{"formula": "GeC2O4", "sg": "C2/c", "xc": "r²SCAN+rVV10", "density [g/cm³]": 3.028, "mean distance to the nearest neighbour [Å]": 1.362, "lattice constant a [Å]": 10.25, "lattice constant b [Å]": 5.130, "lattice constant c [Å]": 8.242, "β of the conventional cell [°]": 125.6}
{"formula": "Mo3Rh2Cu3", "sg": "R32", "xc": "hybrid DFT (HSE06)", "volume [Å³ per atom]": 13.8}
{"formula": "NaHgF3", "sg": "R3c, no. 161", "xc": "DFT (LDA)", "remark": "doubtful: it relaxed to a cell whose proportions differ from the given one's by over 8%", "lowest optical phonon at the zone centre (negative if imaginary) [cm⁻¹]": 79.07}
{"formula": "CaBe2Ge2-type YIr2Si2", "case": "+1.2% strain applied along the [001] axis", "xc": "DFT (PBEsol)", "volume [Å³ per atom]": 16.4, "experimental value": "unstrained YIr2Si2 (P4/nmm): volume 16.12 Å³/atom (293 K, diffraction)"}
{"formula": "MnFe4Al3", "sg": "P4/mmm, no. 123", "xc": "HISS", "remark": "doubtful: it relaxed to a cell whose proportions differ from the given one's by over 8%", "net magnetic moment [μB per atom]": 1.90}
{"formula": "CsRb3Gd4O8", "sg": "R-3m, no. 166", "xc": "DFT (PBEsol)", "formation energy [eV per atom]": -2.70}
{"formula": "Mg2PtGaO6", "sg": "R3", "xc": "SevenNet-l3i5 (machine-learned potential)", "remark": "without LO-TO splitting", "highest zone-center phonon frequency [cm⁻¹]": 621}
{"formula": "SrAuO2", "sg": "C2/m, no. 12", "xc": "LC-ωPBE", "calculated smallest direct gap [eV]": 8.085}
{"formula": "B20 CoSi", "case": "+2% strain applied along the [111] axis", "xc": "OFR2", "energy relative to the unstrained cell [meV/atom]": 3.853, "uniaxial stress, positive in tension [GPa]": 6.149}
{"formula": "Sr2Mn2CP2", "sg": "C2/m, no. 12", "xc": "DFT (PBEsol)", "formation energy [eV per atom]": -0.67}
{"formula": "InGa2B3As6", "sg": "P3m1, no. 156", "xc": "PET-OMat-S (machine-learned potential)", "remark": "without LO-TO splitting", "highest zone-center phonon frequency [cm⁻¹]": 630}
{"formula": "VSnPtSe6", "sg": "Cm, no. 8", "case": "antiferromagnetic order between adjacent (110) planes", "xc": "rVV10", "net magnetic moment [μB per atom]": 0.00}
{"formula": "WPt2Cd", "sg": "P4/mmm, no. 123", "xc": "hybrid DFT (HSE06)", "calculated band gap [eV]": 0.00}
{"formula": "δ-AuSn", "xc": "PET-OMat-S (machine-learned potential)", "elastic constant C44 [GPa]": 20.48, "Poisson's ratio (Hill average)": 0.369, "longitudinal speed of sound in a polycrystal [km/s]": 2.902, "transverse speed of sound in a polycrystal [km/s]": 1.323, "elastic Debye temperature [K]": 154.2, "experimental value": "Poisson's ratio 0.3 (hexagonal, resonance)"}
{"formula": "NaHSe", "sg": "P21/m, no. 11", "case": "shear strain of +2.25% between the [001] and [010] directions", "xc": "GLLB-SC", "calculated band gap [eV]": 4.99}
{"formula": "K2S5", "sg": "C2/m, no. 12", "xc": "DFT (r2SCAN)", "elastic Debye temperature [K]": 270.6}